Crystal, Symmetry, System, Theory, Remark, Result, experiment
MgPbF6, Fm-3m, -, r²SCAN, -, formation energy from the elements -2.75 eV/atom, -
diamond (C), -, applied [110]–[001] shear of +1.5%, r²SCAN, -, calculated minimum direct energy gap 5.600 eV, "unstrained C (diamond, Fd-3m): smallest direct gap 7.12 eV (single crystal, 133 K, reflectance)"
NiVC, "P-62m, #189", lattice parameters set to TiNiC values, HSE06, -, net magnetization 0.34 μ_B/atom, -
Mg2BaP2O8, "R-3, #148", -, r²SCAN, -, conduction-band effective mass 0.44 m₀, -
MgBe2ZnSe2S2, P2, -, r²SCAN, -, "mean electronic dielectric constant ε_∞ 5.120; n_avg (long-wavelength limit, mean over directions) 2.263", -
SnInNaF6, "P312, #149", -, HSE06+BSE, -, binding energy of the first direct exciton 0.985 eV; spectral position of the lowest-energy bright exciton 3.244 eV; BSE refractive index at 589 nm 1.852, -
Si2TiS3Se3, P3m1, -, rVV10, without LO-TO splitting, highest-frequency Γ mode without LO–TO splitting 494 cm^-1, -
Bi4Te4SeS, "P2/m, #10", -, r2SCAN+D4, -, reciprocal of the direction-averaged inverse hole effective mass 0.233 m₀; mixing energy relative to Bi2Te2Se and Bi2Te2S in the R-3m structure 2.283 meV per atom, -
Hg2LiBSe4, "I-4, #82", ε_biax = -1.5% in the (001) plane, PBE0, -, calculated energy band gap 2.37 eV, -
GeO2, "Pnma, #62", -, r²SCAN, doubtful: two programs disagree under PBEsol, isotropic average of the lattice thermal conductivity tensor at 300 K 13.91 W m-1 K-1; average lattice thermal conductivity of the isotopically pure crystal at 300 K 14.15 W m-1 K-1, "GeO2 (P42/mnm): thermal conductivity 52.9 W/(m K) (film, 1100 nm, along c, 300 K, time-domain thermoreflectance)"
cubic CaF2, -, applied [001]–[110] shear of +3.38%, HSEsol, -, calculated minimum direct energy gap 9.554 eV, unstrained CaF2 (Fm-3m): smallest direct gap 12.1 eV (far-UV reflectance)
LaSeF, "P63mc, #186", -, SevenNet-0 (machine-learned potential), -, bulk modulus 61 GPa, -
SrCaAu2Sn2, P-3m1, -, PBEsol, -, formation energy from the elements -0.75 eV/atom, -
PbNb2C, "P63/mmc, #194", lattice parameters set to Nb2GaC values, WC, -, N(E) within ~0.2 eV of E_F 0.408 states/eV per atom, -
GaNi2Pt, "I-4m2, #119", -, PBEsol+DMFT, -, calculated energy band gap 0.00 eV, -
AlInZnS4, "I-4, #82", ε_biax = -3% in the (100) plane, PET-OMat-S (machine-learned potential), -, volume per atom 22.6 Å^3/atom, -
BiSnCu, "F-43m, #216", at 4.5 gigapascals, r²SCAN, -, length of lattice vector a 6.500 Å; density 9.461 g/cm³; average nearest-neighbor distance 2.815 Å; shortest Cu–X distance (X in the first shell) 2.815 Å; d_max from Cu to its first coordination shell 2.815 Å; volume change -5.613 %, -
Au2CrO2, P-3m1, +0.5% biaxial strain in the (0001) plane, HSE06, -, DOS spin polarization near E_F 75.65 %; largest on-site spin moment 2.591 μ_B; elastic strain energy 0.519 meV per atom; direction-averaged in-plane stress σ_ip (positive for tension) 1.349 GPa, -
CaAg4P2, "R-3m, #166", -, vdW-DF-cx, -, N(E) within ~0.2 eV of E_F 0.104 states/eV per atom, -
Bi2KCsO5, "P1, #1", -, WC, -, volume per atom 22.9 Å^3/atom, -
SrYPt2Zn, F222, -, r²SCAN, -, volume per atom 22.9 Å^3/atom, -
PtSnHfSe3S3, "P1, #1", -, r2SCAN+rVV10, doubtful, conduction-band effective mass 0.68 m₀, -
BiInRb2I6, "R3, #146", at 3 gigapascals, r²SCAN, without LO-TO splitting, highest-frequency Γ mode without LO–TO splitting 132 cm^-1, -
CdZn2Se3, P3m1, -, LDA, without LO-TO splitting, highest-frequency Γ mode without LO–TO splitting 237 cm^-1, -
Ti3Mo2Ni, P4/mmm, -, PET-OMat-S (machine-learned potential), -, elastic constant C44 9.30 GPa; Voigt-Reuss-Hill Poisson ratio ν_VRH 0.435; longitudinal acoustic velocity (polycrystalline average) 5.090 km/s; S-wave velocity of the polycrystalline material 1.720 km/s; Θ_D (elastic) 235.6 K, -
WHf2Se4Te2, "P3m1, #156", -, rVV10+SOC, -, calculated energy band gap 0.00 eV, -
Mg3Zr, P-6m2, -, r2SCAN-L, -, formation energy from the elements 0.02 eV/atom, -
Cu2ZnSiSe2Te2, Fmm2, -, PBEsol, -, G_Hill 27.63 GPa; Young's modulus E in the Hill approximation 72.59 GPa; Voigt-Reuss-Hill Poisson ratio ν_VRH 0.313; longitudinal acoustic velocity (polycrystalline average) 4.244 km/s; S-wave velocity of the polycrystalline material 2.212 km/s; Θ_D (elastic) 258.0 K, -
PbCaF6, "R-3, #148", -, MGGAC, -, calculated minimum direct energy gap 3.914 eV, -
InAg2Au, "Pmmm, #47", -, PET-MAD-S 1.6 (machine-learned potential), -, G_Hill 17.85 GPa; Young's modulus E in the Hill approximation 49.77 GPa; Voigt-Reuss-Hill Poisson ratio ν_VRH 0.395, -
Cr2MnSe4, "P-1, #2", ε_biax = -3% in the (001) plane, PBEsol+SOC, -, largest on-site spin moment 3.788 μ_B; magnitude of the largest atomic orbital magnetic moment 0.021 μ_B, -
Ga2CO, I-42d, -, r²SCAN, -, formation energy from the elements -0.73 eV/atom, -